NaAuCl2 (P4/mmm) / PET-OMat-S (machine-learned potential) / incompressibility: 36 GPa
NaLaZr2O6 (Imm2), +2.4% biaxial strain in the (001) plane / HSE06@PBE / calculated lowest direct bandgap: 5.740 eV
1T-HfSe2 (P-3m1), -1.5% uniaxial strain along [11-20] / LDA (remark: without LO-TO splitting) / highest phonon wavenumber at q = 0 (without LO–TO splitting): 222 cm^-1
SrSnO3 (Imma) / PBE / relative energy vs. the Pnma polymorph: 6.07 meV atom⁻¹
ordered PtSSe0.5Te0.5 (C2/m), -0.5% uniaxial strain along [010] / rev-vdW-DF2 / mean atomic volume: 21 Å3/atom
AgCu2Sn (P-6m2), -1.6% biaxial strain in the (0001) plane / LDA / mean atomic volume: 17 Å3/atom
CdI2-type SnSe2 / HSE06 / calculated lowest direct bandgap: 1.495 eV; vs experimental value: smallest direct gap = 1.62 eV (optical measurement)
Sr6Ru2ZnO12 (C2/m), +2.25% biaxial strain in the (001) plane / PBE / calculated band gap: 0.0 eV